With GGA-PBE, we obtain for hexagonal Mg12NiGeSi4 [P-62m, no. 189] a net magnetic moment μ of 0.00 μB per atom.

Calculations on beta-Y2Si2O7 (+1.5% uniaxial strain along [010]) with AM05 yield a calculated bandgap of 4.84 eV.

Calculations on rhombohedral ordered CdSe0.5Te0.5 [R3m, no. 160] with SevenNet-0 (machine-learned potential) yield a mean atomic volume of 33.1 Å3/atom.

Calculations on 2H-CuAlO2 [P6_3/mmc, no. 194] with HSEsol yield a calculated lowest direct bandgap of 3.884 eV.

With r²SCAN, we obtain for In4Al2P3Sb3 [Cm] (+3.6% uniaxial strain along [100]) a cell parameter a of 16.42 Å, a lattice constant b of 4.256 Å, a cell parameter along the c axis of 10.20 Å, a mass density of 4.708 g/cm^3, a mean nearest-neighbour distance of 2.585 Å and a distance from phosphorus to the closest atom in its first coordination shell of 2.474 Å.

Calculations on trigonal ordered K0.5Na0.5Cl [P-3m1, no. 164] (+0.75% biaxial strain in the (0001) plane) with TASK yield a hole eff. mass (directional harmonic avg.) of 2.067 m_0.

With GGA-PBE, we obtain for Sn [Imma] a density of states within about 0.4 eV of the Fermi energy of 0.516 states/eV per atom.

Calculations on B2 TlY with GGA-PBEsol yield a mean atomic volume of 26.0 Å3/atom. Experimentally, TlY (Pm-3m) has a volume of 26.39 Å³/atom (diffraction).

With MACE-MPA-0 (machine-learned potential), we obtain for orthorhombic ScTaO4 [Pbcn, no. 60] a ΔEf of -3.29 eV per atom.

Calculations on trigonal CSi11 [P3m1, no. 156] with MACE-MPA-0 (machine-learned potential) yield a mean atomic volume of 18.9 Å3/atom.

Calculations on perovskite SrTaNO2 [I4/mcm] with HSE06+D3(BJ) yield a calculated bandgap of 2.09 eV. Experiment gives it a band gap of 2.1 eV (tetragonal perovskite, powder, diffuse reflectance).

Calculations on InGa3O6 [Cm] with MACE-MPA-0 (machine-learned potential) yield a mean atomic volume of 11.9 Å3/atom.

Calculations on orthorhombic ordered Si0.5Sn0.5 [Pmma, no. 51] (-2.4% biaxial strain in the (001) plane) with SCAN yield a mean atomic volume of 25.9 Å3/atom.

With GGA-PBEsol, we obtain for hexagonal ordered InGa0.5Al0.5Se3 [P-6m2, no. 187] (remark: without LO-TO splitting) a highest phonon wavenumber at q = 0 (without LO–TO splitting) of 353 cm-1.

Calculations on delta-MoN [P6_3mc, no. 186] with DFT-LDA yield a density of states within about 0.4 eV of the Fermi energy of 0.407 states/eV per atom.

With SevenNet-0 (machine-learned potential), we obtain for cubic ordered CsI0.5Br0.5 [Fm-3m, no. 225] (+0.8% biaxial strain in the (001) plane) (remark: without LO-TO splitting) a highest phonon wavenumber at q = 0 (without LO–TO splitting) of 55 cm-1.

Calculations on orthorhombic TiSi2O6 [C222, no. 21] (-2.4% uniaxial strain along [010]) with GGA-PBE yield a strain energy of 2.422 meV/atom and an axial stress under uniaxial loading (tensile positive) of -1.875 GPa.

Calculations on tetragonal Ba2ZrPbO6 [P4/mmm, no. 123] (P4/mmm order with 33% unlike pairs) with GGA-PBE yield a mass density of 7.047 g/cm^3 and a mean nearest-neighbour distance of 2.301 Å.

With GFN1-xTB (tight binding), we obtain for tetragonal ordered Ga0.75Al0.25As [P-4m2, no. 115] (+1% biaxial strain in the (001) plane) a strain energy of 1.124 meV/atom and a direction-averaged in-plane stress σip (positive for tension) of 0.724 GPa.

Calculations on β-NiAl (-1.6% biaxial strain in the (110) plane) with PET-MAD-S 1.6 (machine-learned potential) yield a strain energy of 6.453 meV/atom and a direction-averaged in-plane stress σip (positive for tension) of -5.691 GPa.

With MACE-MPA-0 (machine-learned potential), we obtain for La2YLuO6 [P3m1] (at 1.5 GPa) a mean atomic volume of 14.7 Å3/atom.

With MACE-MPA-0+D3(BJ) (machine-learned potential), we obtain for cubic K2SeBr6 [Fm-3m, no. 225] (+2% uniaxial strain along [111]) a strain energy of 1.037 meV/atom and an axial stress under uniaxial loading (tensile positive) of 0.502 GPa.

Calculations on tetragonal TiSiO4 [I4_1md, no. 109] (+1.5% biaxial strain in the (100) plane) with GLLB-SC yield a hole eff. mass (directional harmonic avg.) of 1.810 m_0.

Calculations on tetragonal TiNbN2 [P4/mmm, no. 123] (+2% uniaxial strain along [100], other dimensions held) with rVV10 (remark: doubtful) yield a strain energy of 5.273 meV/atom.

With HSE06@PBE, we obtain for orthorhombic WO3 [Cmcm, no. 63] a calculated lowest direct bandgap of 3.019 eV. Experiment gives WO3 (P21/c) a smallest direct gap of 3.5 eV (direct optical gap, photoelectrochemical).

Calculations on rhombohedral ScTaPd2Ge2 [R3m, no. 160] with BLYP yield an average electron effective mass of 1.06 m_0.

Calculations on tetragonal Fe5Co4Pd [P4/mmm, no. 123] (+1% biaxial strain in the (001) plane, other dimensions held) with DFT-LDA yield a density of states within about 0.2 eV of the Fermi energy of 0.810 states/eV per atom, a spin polarization near the Fermi level of -65.62 % and a largest single-site spin moment (m_max) of 2.820 μ_B.

Calculations on a freestanding sheet of ordered Hf0.5Zr0.5SeTe (+2% uniaxial strain along a shortest lattice vector) with WC yield a density of states within about 0.2 eV of the Fermi energy of 0.151 states/eV per atom.

With r²SCAN, we obtain for Sr2Au2SiGe [Pmm2] a calculated bandgap of 0.00 eV.

Calculations on orthorhombic Co5Pd [Amm2, no. 38] with GGA-PBEsol yield a density of states within about 0.4 eV of the Fermi energy of 0.947 states/eV per atom, a spin polarization near the Fermi level of -61.31 % and a largest single-site spin moment (m_max) of 1.729 μ_B.

Calculations on TiMo3N4 [P2/m] (-2.4% biaxial strain in the (100) plane) with GGA-PBEsol yield a mean atomic volume of 9.4 Å3/atom.

Calculations on FePdAs2Se2 [P21] (at 5 GPa) with PBE0 yield a calculated lowest direct bandgap of 2.035 eV.